Calculated properties

[vdW-DF] δ-MoN (P63mc): calculated bandgap energy = 0.00 eV [lab value: band gap = 0 eV (a metal, no gap)]